Co3O4 [Fd-3m] | r2SCAN+U (remark: with HSE06's ε∞) | highest phonon at Γ with LO-TO splitting 729 cm⁻¹
LaRu4P12 [Im-3] | r2SCANh | formation energy -0.8 eV/atom
Cs<sub>3</sub>Cu<sub>2</sub>I<sub>5</sub> [Pnma] | SCAN | lattice constant a 10.241 Å | lattice constant b 11.704 Å | lattice constant c 14.343 Å [experiment: a = 10.147, b = 11.675, c = 14.386 Å (diffraction, on the paper's own axes)]
chromium gallium carbide [P6<sub>3</sub>/mmc] | AM05 | lattice constant a 2.825 Å | lattice constant c 12.382 Å [experiment: a = 2.885, c = 12.606 Å (295 K, powder XRD)]
Heusler Ni<sub>2</sub>MnSn [Fm-3m] | LAK | spin moment of Ni 0.50 μB | spin moment of Mn 3.98 μB
α-TeO2 [P41212] | rev-vdW-DF2 | formation energy -1.1 eV/atom [experiment: formation enthalpy = -77.69 kcal/mol (298 K)]
tetragonal FeTe [P4/nmm] | r2SCANh | formation energy -0.2 eV/atom
α-chromium sesquioxide | PBEsol+U (remark: on the crystal relaxed again in that, with a U of 2.8 eV on Cr) | static dielectric constant 11 [experiment: static permittivity = 12 (corundum, at about 2 MHz)]
Cu2NiSn [Fm-3m] | r2SCAN+D4 | lattice constant a 5.974 Å [experiment: a = 5.984 Å (D0_3)]
zinc-blende GaSb [F-43m] | PBE | formation energy -0.2 eV/atom [experiment: formation enthalpy = -41.8 kJ/mol (298 K)]
double perovskite Ba2CoWO6 | HSEsol | formation energy -2.6 eV/atom
orthorhombic barium diiodide [Pnma] | optB88-vdW | lattice constant a 8.894 Å | lattice constant b 5.289 Å | lattice constant c 10.719 Å [experiment: a = 8.922, b = 5.304, c = 10.695 Å (quoted from Brackett et al., on the paper's own axes)]
C54 titanium disilicide | rev-vdW-DF2 | volume 14 Å³/atom [experiment: volume = 14.14 Å³/atom (diffraction)]
iridium trisilicide [P6<sub>3</sub>mc] | revTPSS | magnetic moment 0.0 μB/atom
titanium(II) bromide [P-3m1] | r2SCAN+U+rVV10 | lattice constant a 3.894 Å | lattice constant c 6.214 Å [experiment: a = 3.629, c = 6.492 Å (CdI2 type)]
Ca3Fe2Si3O12 [Ia-3d] | LDA | isotropic shear modulus 85.1 GPa | isotropic Young's modulus 217 GPa | isotropic Poisson's ratio 0.276 | elastic constant C11 286 GPa | elastic constant C12 99.0 GPa | elastic constant C13 99.0 GPa [experiment: shear modulus = 90 GPa (andradite garnet), C11 = 289 GPa (andradite, garnet, single crystal, 298 K, 96 mol% andradite), C12 = 92 GPa (andradite, garnet, single crystal, 298 K, 96 mol% andradite)]